DFT results

Crystal  Symmetry  System  Theory  Remark  Result  experimental value
PdSi$_{6}$Sr$_{2}$Zn  Cm  at 15 GPa  revPBE  -  volume 16.9 Å³ per atom  -
NbP$_{3}$TaW  P3m1  -  WC  -  density of states within about 0.2 eV of the Fermi level 0.352 states/eV per atom  -
CGe$_{3}$Si$_{6}$Sn$_{2}$  Cm  -2.25% (001) biaxial strain  SCAN  -  density of states within about 0.4 eV of the Fermi level 0.112 states/eV per atom  -
InTe  -  atomically thin sheet, +0.5% in-plane uniaxial strain perpendicular to the shortest lattice vector  HSE06@PBE  -  ionization energy 5.77 eV  -
C$_{2}$HfTa  P$\bar{4}$m2  -  vdW-DF  -  elastic constant C13 147.6 GPa; elastic constant C33 262.8 GPa; elastic constant C44 76.87 GPa; Poisson's ratio (Hill average) 0.335; longitudinal speed of sound in a polycrystal 5.158 km/s; transverse speed of sound in a polycrystal 2.567 km/s  -
C$_{3}$Nb$_{2}$Ta  Cmmm  constrained to the TaNb$_{2}$N$_{3}$ lattice  DFT (PBE)  -  density of states within about 0.4 eV of the Fermi level 0.318 states/eV per atom  -
N$_{6}$Sc$_{5}$Y  P4/mmm  -  DFT (PBEsol)  -  elastic constant C44 156.1 GPa; Poisson's ratio (Hill average) 0.195; longitudinal speed of sound in a polycrystal 9.301 km/s; transverse speed of sound in a polycrystal 5.726 km/s; elastic Debye temperature 827.0 K  -
ordered SnS$_{1.5}$Se$_{0.5}$  Ima2  -0.5% (001) biaxial strain  DFT (PBE)  -  theoretical band gap 0.82 eV  -
CdPb$_{3}$SeTe$_{3}$  Pmmm  ε_[010] = -3.6%, uniaxial  GFN1-xTB (tight binding)  without LO-TO splitting  highest zone-center phonon 161 cm⁻¹  -
Ca$_{2}$Cu$_{6}$P$_{5}$  I4/mmm  -1% (001) biaxial strain  DFT (PBE)  -  lattice constant a 3.973 Å; lattice constant c 24.86 Å; density 5.215 g/cm³; mean distance to the nearest neighbour 2.441 Å; shortest distance from Ca to its first shell of neighbours 3.008 Å; longest distance from Ca to its first shell of neighbours 3.195 Å  unstrained Ca2Cu6P5 (I4/mmm): a = 4.015, c = 24.657 Å
ordered Si$_{0.5}$Sn$_{0.5}$  Fm$\bar{3}$m  -  optB88-vdW  -  volume 23.8 Å³ per atom  -
IrSiV  Pnma  -  DFT (PBE)  -  magnetic moment 0.00 μB per atom  -
CdGeTe$_{4}$Tl$_{2}$  I$\bar{4}$2m  -  DFT (PBE)  -  lattice constant a 8.630 Å; lattice constant c 7.195 Å; density 6.844 g/cm³; mean distance to the nearest neighbour 2.912 Å  a = 8.383 Å
Li$_{3}$O$_{4}$P  Pnma  -2% (001) biaxial strain  MACE-MPA-0 (machine-learned potential)  -  energy relative to the unstrained cell 3.988 meV/atom; mean in-plane stress, positive in tension -3.196 GPa  -
AsIn$_{6}$P$_{2}$Sb$_{3}$  Pmm2  -  DFT (r2SCAN)  -  bulk modulus 52 GPa  -
Ga$_{2}$LiPd  Fm$\bar{3}$m  at 15 GPa  PET-OMat-S (machine-learned potential)  -  lowest optical phonon at the zone centre (negative if imaginary) 185.1 cm⁻¹  -
Cl$_{2}$Te  P4$_{2}$/mnm  -  rev-vdW-DF2  -  hole mass (harmonic mean over directions) 1.251 m_e  -
Mg2GeTiO6  Cc  -  MS2  -  electron effective mass 0.51 electron masses  -
Ag$_{2}$CuIn$_{3}$Sn$_{2}$  Pm  applied [010]–[100] shear of +1.5%  PET-OMAD-S (machine-learned potential)  -  energy relative to the unstrained cell 0.207 meV/atom; shear stress 0.199 GPa  -
AgBiS$_{2}$  R$\bar{3}$m  -  PET-MAD-S 1.6 (machine-learned potential)  -  volume 22.3 Å³ per atom  AgBiS2 (P-3m1): volume = 22.79 Å³/atom (diffraction)
ordered AlAs$_{0.5}$Sb$_{0.5}$  R3m  +3% uniaxial deformation along [11$\bar{2}$0], cell otherwise fixed  DFT (PBE)  -  mean distance to the nearest neighbour 2.554 Å; shortest distance from Al to its first shell of neighbours 2.500 Å; longest distance from Al to its first shell of neighbours 2.704 Å  -
NbS$_{2}$  -  atomically thin sheet, in-plane strain: +2%, biaxial  PET-OMat-S (machine-learned potential)  -  energy relative to the unstrained cell 10.50 meV/atom; mean in-plane stress, positive in tension 2.454 N/m  -
GeHgSe$_{2}$  Pmn2$_{1}$  +1.2% (001) biaxial strain  DFT (PBEsol)  -  volume 23.9 Å³ per atom  -
Mn$_{3}$NNi  Pm$\bar{3}$m  -  DFT (r2SCAN)  doubtful: the result may have an error that comes from the set-up or the analysis  largest spin moment on one atom 2.928 μB  -